DFT results

orthorhombic MgSiN2, uniaxial [100] strain of +2.4%, laterally clamped
functional: r2SCAN meta-GGA
remark: without LO-TO splitting
highest zone-center phonon frequency: 955 cm⁻¹
lab value: unstrained MgSiN2 (wurtzite-derived orthorhombic, Pna21): highest zone-centre phonon = 1026 cm⁻¹ (powder, Raman)

ZrTiPt in P4/nmm
functional: DFT (PBEsol)
remark: without LO-TO splitting
highest zone-center phonon frequency: 299 cm⁻¹

hexagonal ZrGa2 in P6/mmm
functional: DFT (PBEsol)
remark: without LO-TO splitting
highest zone-center phonon frequency: 300 cm⁻¹

tetragonal As2O2Te in I4/mmm
functional: DFT (PBEsol)
remark: without LO-TO splitting
highest zone-center phonon frequency: 393 cm⁻¹

hexagonal FeGa2Si in P63/mmc
functional: DFT (PBEsol)
remark: without LO-TO splitting
highest zone-center phonon frequency: 375 cm⁻¹

rhombohedral BaPt3 in R-3m, uniaxially strained by -1.5% along [11-20]
functional: DFT (PBEsol)
remark: without LO-TO splitting
highest zone-center phonon frequency: 183 cm⁻¹

tetragonal Ti3FeRh2 in P4/mmm
functional: r2SCAN meta-GGA
remark: doubtful: the cells may be in different spin or electronic states, so their differences needn't come from the stated change; without LO-TO splitting
highest zone-center phonon frequency: 315 cm⁻¹

orthorhombic HfNb2CN2 in Immm
functional: DFT (PBEsol)
remark: without LO-TO splitting
highest zone-center phonon frequency: 666 cm⁻¹

tetragonal GaAl2BN4 in I-4
functional: DFT (PBEsol)
remark: without LO-TO splitting
highest zone-center phonon frequency: 787 cm⁻¹

Zr2PtS6 in P-3m1, +3% uniaxial strain along [1-100]
functional: r2SCAN+D3(BJ)
remark: without LO-TO splitting
highest zone-center phonon frequency: 354 cm⁻¹

tetragonal LaCuAgGe2 in I-4m2
functional: DFT (PBEsol)
remark: without LO-TO splitting
highest zone-center phonon frequency: 245 cm⁻¹

trigonal Ta3Nb3CN2 in P3m1
functional: DFT (PBEsol)
remark: without LO-TO splitting
highest zone-center phonon frequency: 653 cm⁻¹